Computed values

Experiment gives InN (P63mc) an electron affinity of 5.8 eV. We ran PBE on InN(11-20) (5.3 Å thick layer) and found that its CBM depth below vacuum is 4.82 eV.
When CsKSnCl6(110) (F-43m) (3.7 Å thick layer) is calculated with WC, the CBM depth below vacuum is 4.11 eV.
We ran r2SCAN on a neutral vacant oxygen site (next to 1 Ge and 2 Sn) in ordered Sn0.5Ge0.5O2 (Pnc2) (24-atom host supercell) and found that its calculated widest DOS gap near the Fermi level EF is 1.766 eV and its calculated electronic gap between occupied and empty levels is 1.766 eV.
When a hafnium dopant on a vanadium site (5-fold site) in NaV3O8 (P21/m) (16.7% Hf-doped) is calculated with HSEsol, the calculated widest DOS gap near the Fermi level EF is 1.685 eV, the calculated electronic gap between occupied and empty levels is 0.605 eV, the total magnetic moment per cell is 1 μB and the maximum atom-resolved spin moment is 0.707 μB.
We ran HSEsol on beta-HfNBr (R-3m) and found that its calculated band gap Eg is 2.72 eV.
We ran PBE on GaAl2PAs2(010) (Imm2) (6.0 Å thick layer) and found that its CBM depth below vacuum is 4.86 eV.
When CdHgSSe(11-20) (R3m) (4.3 Å thick layer) is calculated with HSE06, the VBM depth below vacuum is 6.25 eV.
When In2AlP3(10-10) (P-3m1) (13.2 Å thick layer) is calculated with r2SCAN, the vacuum work function is 4.70 eV.
In the lab, AlN (P63mc) shows an ionisation energy of 9.5 eV (air-exposed epitaxial film, unchanged after sputter and anneal, synchrotron ARUPS). When the (10-10) surface of wurtzite AlN (P63mc) (13.5 Å film) is calculated with HSE06@PBE, the VBM depth below vacuum is 6.60 eV.
We ran r2SCAN on a bismuth dopant on a germanium site (next to 2 Ge and 2 Si) in ordered Si0.5Ge0.375Sn0.125 (Pm) (8.33% Bi-doped) and found that its calculated electronic gap between occupied and empty levels is 0.000 eV.
We ran MACE-MPA-0+D3(BJ) (machine-learned potential) on a two-dimensional structure of ordered AlTe0.5Se0.5 (R3m) (2 layers thick) and found that its cleavage energy Ecl is 0.25 J m⁻².
In experiments on Ba (Im-3m), the volume is 62.50 Å³/atom (5 K, diffraction). When Ba (Fm-3m) is calculated with MS2, the V/N is 65.5 Å^3/atom.
We ran MACE-MPA-0 (machine-learned potential) on Na2SnBi5 (I4/mmm) (remark: doubtful: the cell and its end members may not have kept one structure) and found that its ΔE_mix vs. Pm-3m NaSn3 and Pm-3m NaBi3 is 1.257 meV atom⁻¹.
When Si0.5Ge0.5 (alloy, amorphous) is measured, the optical gap is 1.43 eV (film, hydrogenated a-Si,Ge:H, about 50 at.% Ge, magnetron sputtered, Tauc plot). We ran LDA on SiGe (Cm) and found that its calculated band gap Eg is 0.52 eV.
We ran PBEsol on a nitrogen dopant on an oxygen site (next to 1 Ti) in Pb2ZrTiO6 (P4mm) (8.33% N-doped) and found that its total magnetic moment per cell is 0.937 μB and its maximum atom-resolved spin moment is 0.413 μB.
When a neutral vacant aluminum site (site 1 of 2) in ordered In0.5Al0.5P (P3m1) (32-atom host supercell) is calculated with PBE, the mean outward relaxation of the nearest neighbours around the defect is 0.065 Å and the max. displacement of host atoms is 0.122 Å.
We ran HSE06 on a film with its surfaces parallel to the (001) planes of ScN (thickness ≈ 11 Å, In substituted for the outermost Sc) and found that its calculated band gap Eg is 1.20 eV.
When Al2GaP3 (Cmc21) is calculated with GFN1-xTB (tight binding), the V/N is 21.7 Å^3/atom.
When ZrNi4As2(001) (P42/mnm) (7.4 Å thick layer) is calculated with PBEsol, the calculated band gap Eg is 0.00 eV.
We ran MACE-MPA-0+D3(BJ) (machine-learned potential) on a neutral vacant zinc site (site 4 of 5) in CaZn5O6 (P3m1) (36-atom supercell, elemental reference states) and found that its formation enthalpy is 4.51 eV.
When a copper dopant on a zinc site in Zn2GaAl3O8 (R-3m) (site fraction 1/4) is calculated with PBE, the cell parameter a is 5.799 Å, the cell parameter along the c axis is 14.46 Å, the mean dopant–neighbour distance over the 4 closest atoms is 1.991 Å and the volumetric strain based on volume per atom is -0.048 %.
When Au(110) (4.3 Å thick layer) is calculated with PBEsol, the density of electronic states g(E) within roughly 0.2 eV on either side of the Fermi level is 0.334 states/eV per atom.
We ran PBEsol on Zr2NbN3 (P-3m1) and found that its density of electronic states g(E) within roughly 0.2 eV on either side of the Fermi level is 0.362 states/eV per atom.
We ran HSE06@PBE on the (110) surface of HfSiO4 (F-43m) (8.7 Å film) and found that its VBM depth below vacuum is 7.15 eV.
Measurements on undoped CuGaTe2 (I-42d) find a band gap of 1.2 eV. When Zn substituting for Cu in chalcopyrite CuGaTe2 (I-42d) (under +1.6% of biaxial strain in the (001) plane, 1 in 8) is calculated with r2SCAN+rVV10, the calculated widest DOS gap near the Fermi level EF is 0.509 eV and the calculated electronic gap between occupied and empty levels is 0.000 eV.
When ordered Ga0.5Al0.5As(100) (Pmn21) (8.0 Å thick layer) is calculated with PBEsol, the calculated Eg (direct) is 1.040 eV.
We ran PBEsol on Cs2PdI6(100) (I4/mmm) (18.5 Å thick layer) and found that its VBM depth below vacuum is 5.89 eV.
Experimentally, bulk LiBr (NaCl structure, Fm-3m) has a band gap of 7.95 eV. We ran HSE06@PBE on NaCl-type LiBr(001) (13.8 Å thick layer) and found that its calculated Eg (direct) is 6.013 eV.
We ran LDA on Ga2Al3AsSb4(100) (Imm2) (6.5 Å thick layer) and found that its VBM depth below vacuum is 4.85 eV.
When a sheet of SbOBr (P4/nmm) (1 layer) is calculated with PBE+D3(BJ), the cleavage energy Ecl is 0.31 J m⁻².
When the (100) surface of C54 TiGe2 (Fddd) (7.4 Å film) is calculated with PBE, the vacuum work function is 3.82 eV.
When SnSeTe(11-20) (P3m1) (6.2 Å thick layer) is calculated with PBEsol, the vacuum work function is 4.97 eV.